Formula, Symmetry, Case, experiment, Method, Remark, Result
magnesium telluride, F-43m, "tin-on-tellurium substitution (SnTe), on 1 of 27 sublattice sites", undoped MgTe (F-43m): band gap 3.5 eV (quoted in the Experimental column of Table 1), hybrid DFT (HSE06), "doubtful: the run may have ended in a false, metastable or unconverged electronic or spin state", calculated largest Eg near the Fermi energy 0.989 eV
ordered Ga0.75Al0.25P, I-42m, "indium-on-gallium substitution (InGa) (site 2 of 2), on 1 of 15 sublattice sites", -, DFT-PBEsol, -, calculated largest Eg near the Fermi energy 1.485 eV; calculated energy of the lowest unoccupied state relative to the highest occupied state 1.485 eV
InCdTiCl6, P312, -, -, SCAN0, doubtful, calculated largest Eg near the Fermi energy 3.703 eV
Ga6AlP6As, R3m, -, -, hybrid DFT (HSE06), -, calculated largest Eg near the Fermi energy 1.969 eV; calculated energy of the lowest unoccupied state relative to the highest occupied state 1.969 eV
Sr2SnO4, Cmce, "Pd substituting for Sn, 1 in 4", "undoped Sr2SnO4 (Cmce): optical gap 4.6 eV (roughly, at an unstated temperature, by optical absorption)", HISS, -, calculated largest Eg near the Fermi energy 4.588 eV; calculated energy of the lowest unoccupied state relative to the highest occupied state 4.588 eV
rhombohedral barium titanate, -, "chromium-on-titanium substitution (CrTi), x_Cr = 7.14%", BaTiO3 (P4mm): band gap 3.3 eV (n-type), DFT-PBEsol, doubtful: the cell's symmetry or starting geometry may have kept it from a lower structure, calculated largest Eg near the Fermi energy 1.070 eV; calculated energy of the lowest unoccupied state relative to the highest occupied state 0.092 eV
wolframite-type GaTaO4, P2/c, "H substituting for O (next to 2 Ga and 1 Ta), 1 in 16", "undoped GaTaO4 (P2/c): band gap 4.61 eV (powder, diffuse reflectance)", M05, -, calculated largest Eg near the Fermi energy 3.625 eV; calculated energy of the lowest unoccupied state relative to the highest occupied state 2.134 eV; total spin magnetic moment of the cell 1 μB; highest spin moment of any atom 0.560 μB
CdZn5O6, Cm, "neutral Zn vacancy (site 2 of 5), 24-atom cell", -, B3PW91, -, calculated largest Eg near the Fermi energy 1.228 eV; calculated energy of the lowest unoccupied state relative to the highest occupied state 0.000 eV; total spin magnetic moment of the cell 2 μB; highest spin moment of any atom 0.414 μB
stannite Cu2ZnGeTe4, -, -, -, hybrid DFT (HSE06), doubtful, calculated largest Eg near the Fermi energy 0.403 eV
Rb2NiCl5, I4mm, "strontium-on-rubidium substitution (SrRb), on 1 of 8 sublattice sites", -, r2SCANh, -, calculated largest Eg near the Fermi energy 1.017 eV; calculated energy of the lowest unoccupied state relative to the highest occupied state 0.387 eV; total spin magnetic moment of the cell 5 μB; highest spin moment of any atom 1.419 μB
In4Al3P2As5, P1, "neutral antisite arsenic on the aluminum sublattice (AsAl) (next to 4 As), calculated in a cell of 28 atoms", -, hybrid DFT (HSE06), -, calculated largest Eg near the Fermi energy 0.501 eV; calculated energy of the lowest unoccupied state relative to the highest occupied state 0.501 eV
YScN2, Pmm2, -, -, hybrid DFT (HSE06), -, calculated largest Eg near the Fermi energy 1.022 eV; calculated energy of the lowest unoccupied state relative to the highest occupied state 1.022 eV
RhAlCl6, -, sheet, -, hybrid DFT (HSE06), -, calculated largest Eg near the Fermi energy 3.728 eV; calculated energy of the lowest unoccupied state relative to the highest occupied state 3.728 eV
Cd2SeTe, Cm, -, -, r2SCAN+rVV10, -, calculated largest Eg near the Fermi energy 0.711 eV; calculated energy of the lowest unoccupied state relative to the highest occupied state 0.711 eV
PdTeI2, -, "sulfur-on-iodine substitution (SI) (2-fold site) in a sheet, x_S = 25%", -, hybrid DFT (HSE06), -, calculated largest Eg near the Fermi energy 0.719 eV; calculated energy of the lowest unoccupied state relative to the highest occupied state 0.000 eV
Fr2ThAt6, Fm-3m, "I substituting for At, 1 in 24", -, hybrid DFT (HSE06), -, calculated largest Eg near the Fermi energy 3.557 eV; calculated energy of the lowest unoccupied state relative to the highest occupied state 3.557 eV
CsScS2, R3m, -, -, RS-DDH, -, calculated largest Eg near the Fermi energy 3.052 eV; calculated energy of the lowest unoccupied state relative to the highest occupied state 3.052 eV
Ag3Cu3P2S8, P1, "mercury-on-copper substitution (HgCu) (site 2 of 3), on 1 of 6 sublattice sites", "undoped Ag1.5Cu1.5PS4 (alloy, Pmn21): band gap 2.37 eV (diffuse reflectance)", hybrid DFT (HSE06), -, calculated largest Eg near the Fermi energy 1.051 eV; calculated energy of the lowest unoccupied state relative to the highest occupied state 0.416 eV; total spin magnetic moment of the cell 1 μB; highest spin moment of any atom 0.241 μB
Na2MgSnSe4, I-4, -, -, rev-vdW-DF2, -, calculated largest Eg near the Fermi energy 1.639 eV; calculated energy of the lowest unoccupied state relative to the highest occupied state 1.639 eV
Sb2AsS2, -, "neutral vacant arsenic site (VAs) in a sheet, calculated in a cell of 30 atoms", -, DFT (r2SCAN), -, calculated largest Eg near the Fermi energy 0.658 eV; calculated energy of the lowest unoccupied state relative to the highest occupied state 0.000 eV
Sr4Hf3TiO12, P-1, "neutral vacant strontium site (VSr) (8-fold site), calculated in a cell of 40 atoms", -, DD-RSH-CAM, -, calculated largest Eg near the Fermi energy 2.657 eV; calculated energy of the lowest unoccupied state relative to the highest occupied state 1.960 eV; highest spin moment of any atom 0.786 μB
strontium stannate, R-3c, -, "SrSnO3 (Pnma): band gap 3.9 eV (powder, 295 K, UV-Vis-NIR reflectance)", HSE12s, -, calculated largest Eg near the Fermi energy 3.843 eV; calculated energy of the lowest unoccupied state relative to the highest occupied state 3.843 eV
ordered Rb2S0.5Se0.5, P4/mmm, "neutral antisite sulfur on the selenium sublattice (SSe), calculated in a cell of 48 atoms", -, SOGGA11, -, calculated largest Eg near the Fermi energy 2.841 eV; calculated energy of the lowest unoccupied state relative to the highest occupied state 2.841 eV
InGa3P3As, R3m, "silicon-on-arsenic substitution (SiAs), on 1 of 4 sublattice sites", -, hybrid DFT (HSE06), doubtful, calculated largest Eg near the Fermi energy 0.686 eV; total spin magnetic moment of the cell 0.000 μB; highest spin moment of any atom 0.000 μB
Sc3GaAlN5, R3m, "P substituting for N (site 4 of 5), 1 in 20", -, DD-RSH-CAM, -, calculated largest Eg near the Fermi energy 1.581 eV; calculated energy of the lowest unoccupied state relative to the highest occupied state 1.581 eV
21R-SiC, R3m, -, "band gap 2.85 eV (21R, 4 K)", mBJ, -, calculated largest Eg near the Fermi energy 2.798 eV; calculated energy of the lowest unoccupied state relative to the highest occupied state 2.798 eV
Mg2Cd3S3Te2, Cm, "neutral vacant sulfur site (VS) (site 1 of 3), calculated in a cell of 30 atoms", -, hybrid DFT (HSE06), -, calculated largest Eg near the Fermi energy 1.208 eV; calculated energy of the lowest unoccupied state relative to the highest occupied state 1.208 eV
MgBi2O6, P4_2/mnm, "indium-on-magnesium substitution (InMg), x_In = 12.5%", "undoped MgBi2O6 (trirutile, P42/mnm): band gap 1.66 eV (powder, UV-Vis diffuse reflectance)", hybrid DFT (HSE06), -, calculated largest Eg near the Fermi energy 0.933 eV; calculated energy of the lowest unoccupied state relative to the highest occupied state 0.000 eV
In3AlP2As2, Amm2, -, -, DFT (r2SCAN), -, calculated largest Eg near the Fermi energy 1.003 eV; calculated energy of the lowest unoccupied state relative to the highest occupied state 1.003 eV
MgCdZnSe3, P3m1, -, -, DFT-PBEsol, -, calculated largest Eg near the Fermi energy 0.983 eV; calculated energy of the lowest unoccupied state relative to the highest occupied state 0.983 eV
Hf2Sn2S3Se5, P3m1, -, -, DFT (LDA), -, calculated largest Eg near the Fermi energy 0.505 eV; calculated energy of the lowest unoccupied state relative to the highest occupied state 0.505 eV
FrTl2F7, Cmmm, "neutral vacant fluorine site (VF) (2-fold site), calculated in a cell of 30 atoms", -, DFT-PBEsol, -, calculated largest Eg near the Fermi energy 2.042 eV; calculated energy of the lowest unoccupied state relative to the highest occupied state 0.000 eV